Calculated properties

Formula	Space group	System	experimental value	Method	Computed VBM–CBM gap [eV]
BaV2O6·H2O	#19	-	-	SCAN	3.5
ZrSeS	P3m1	on the r2SCAN+rVV10 structure	ZrSeS (P-3m1): band gap = 1.46 eV (single crystal, n-type, approximate)	DD-r2SCANH with spin-orbit coupling	1.3
CoS2	Pa-3	-	band gap = 0 eV (a metal, no gap)	PBEsol	0.0
cadmium thioindate	#227	at the r2SCAN geometry	band gap = 2.3 eV (thiospinel, powder, UV-vis/NIR diffuse reflectance)	QSGW	2.8
Ba1 O8 Se1 V2	#62	-	band gap = 2.13 eV (powder, UV-vis diffuse reflectance)	LAK	2.2
mullite-type Bi2Ga4O9	-	-	band gap = 2.75 eV (powder)	r2SCANh	4.2
tetragonal europium(III) vanadate	#141	-	-	HSEsol	3.6
Cs1 Sb1 Se2	#14	geometry from r2SCAN plus rVV10 nonlocal correlation	-	HSE06	1.9